First-principles data

(121)-oriented C10H12Br10S8 surface in P-1, no. 2, H-terminated, with H and C3H2S4Br4 beneath, from the bulk band edges
functional: r2SCAN+rVV10
conduction band minimum below the vacuum level: 4.2 eV

(100)-oriented Fe2LaCaO6 surface in Pmn2_1, no. 31, terminated by 2 O, with 2 Fe beneath, from the bulk band edges
functional: HSE06
conduction band minimum below the vacuum level: 5.1 eV

(001)-oriented MnKAs surface in P4/nmm, no. 129, K-terminated, with As beneath, from the bulk band edges
functional: HSE06
remark: The ionisation energy lies outside the usual range, so it may be wrong
conduction band minimum below the vacuum level: -0.1 eV

(010)-oriented Be2Rb2Si2O7 surface in Pnn2, no. 34, Rb2O-terminated, with Si beneath, from the bulk band edges
functional: HSE06
conduction band minimum below the vacuum level: -0.7 eV

Bi4O7 in P-1, (110) surface, ending in Bi over O, from the bulk band edges
functional: r²SCAN
conduction band minimum below the vacuum level: 3.4 eV

(10-10)-oriented Al3TbCl12 surface in P3_112, no. 151, terminated by 2 Cl, with 2 Cl (out of TbCl2), 2 Al, 2 Cl, 2 Cl, 2 Cl and Tb2Cl6 beneath, from the bulk band edges
functional: HSE06
remark: 4f levels left out
conduction band minimum below the vacuum level: 3.7 eV

(110)-oriented HfSr2GeO6 surface in P4/mmm, no. 123, terminated by half a plane of O, with Sr2HfGeO2 beneath, from the bulk band edges
functional: r²SCAN
conduction band minimum below the vacuum level: 3.8 eV

(210)-oriented rock-salt SrSe surface, SrSe-terminated, with SrSe beneath, from the bulk band edges
functional: r2SCAN+rVV10
conduction band minimum below the vacuum level: 2.2 eV
experiment: SrSe (Fm-3m): electron affinity 1.77 eV (temperature dependence of conductivity and thermionic emission)